Compound & Symmetry & observed & Theory & Remark & E$_{form}$ [eV/atom] \\
\hline
Au$_2$CdGeS$_3$Se & No. 8 & - & AM05 & doubtful: it includes the strain energy of another functional's geometry & -0.16 \\
ScIrFeGa & F-43m & - & RPA@PBEsol & doubtful: it includes the strain energy of another functional's geometry & -0.51 \\
Cd$_2$HgZnSe$_3$S & No. 25 & - & GGA-PBEsol & - & -0.51 \\
ordered Nb$_{0.5}$Ta$_{0.5}$Al & No. 65 & - & GGA-PBEsol & - & -0.25 \\
TaMo5Pt2 & P-4m2 & - & GGA-PBEsol & - & -0.19 \\
alpha-zirconium monosilicide & - & formation enthalpy -35 kcal/mol (B27 orthorhombic) & HSE & doubtful: it includes the strain energy of another functional's geometry & -1.03 \\
MgTaCu$_2$ & No. 225 & - & GGA-PBEsol & - & 0.13 \\
barium monosilicide & No. 62 & BaSi (Cmcm): formation enthalpy -100 kJ/mol (give or take 0.03, by Knudsen effusion) & GGA-PBEsol & - & -0.49 \\
CdAu$_2$Ag$_6$Zn$_3$ & No. 12 & - & SOGGA & - & -0.08 \\
BaRh$_2$Si & No. 166 & - & r2SCAN+rVV10 & - & -0.62 \\
NaSr$_2$O$_6$I & No. 225 & - & HSE & - & -1.79 \\
TiNb$_2$RuN$_4$ & No. 164 & - & GGA-PBEsol & - & -0.93 \\
TaCuGe & P4/nmm & - & OFR2 & doubtful: it includes the strain energy of another functional's geometry & -0.20 \\
cubic antiperovskite Sr$_3$SnO & - & - & OFR2 & - & -1.61 \\
V2Sn3S7Se3 & P3m1 & - & r2SCAN+D3(BJ) & - & -0.68 \\
AlB2-type TaB2 & P6/mmm & formation enthalpy -0.7227 eV/atom (hexagonal, 298 K) & HSE & doubtful: it includes the strain energy of another functional's geometry & -0.72 \\
In$_6$AlAs$_7$ & No. 160 & - & PET-OMat-S (machine-learned potential) & - & -0.26 \\
Mg2Cd3HgSe6 & P3m1 & - & r²SCAN & - & -0.91 \\
CdHg2ZnS3Se & Pm & - & r²SCAN & - & -0.54 \\
ScCu$_2$Zn & No. 225 & - & GGA-PBEsol & - & -0.26 \\
MgNbCu4 & F-43m & - & r²SCAN & - & 0.08 \\
BaAs2 & P21/m & - & r²SCAN & - & -0.95 \\
Li3Ru & P63/mmc & - & MACE-MPA-0 (machine-learned potential) & - & 0.37 \\
LaNiZnGe$_2$ & No. 119 & - & GGA-PBEsol & - & -0.65 \\
KGaGeS$_4$ & No. 82 & - & LDA & - & -0.85 \\
monoclinic In$_2$RbKAs$_2$O & #8 & - & r²SCAN & - & -0.92 \\
TiNb$_2$N$_3$ & No. 194 & - & HSE & doubtful: it includes the strain energy of another functional's geometry & -1.42 \\
Pd$_2$CuAl$_3$ & No. 164 & - & GGA-PBEsol & - & -0.69 \\
RhPt$_2$ & No. 164 & - & r²SCAN & - & 0.00 \\
potassium bismuth sulfide & No. 164 & - & PET-OMAD-S+D3(BJ) (machine-learned potential) & - & -0.94 \\
MoTiSiGe$_3$ & No. 5 & - & r²SCAN & - & -0.26 \\
yttrium orthoaluminate & No. 155 & YAlO3 (perovskite, Pnma): formation enthalpy -1813.4 kJ/mol (298 K) & GGA-PBEsol & - & -3.18 \\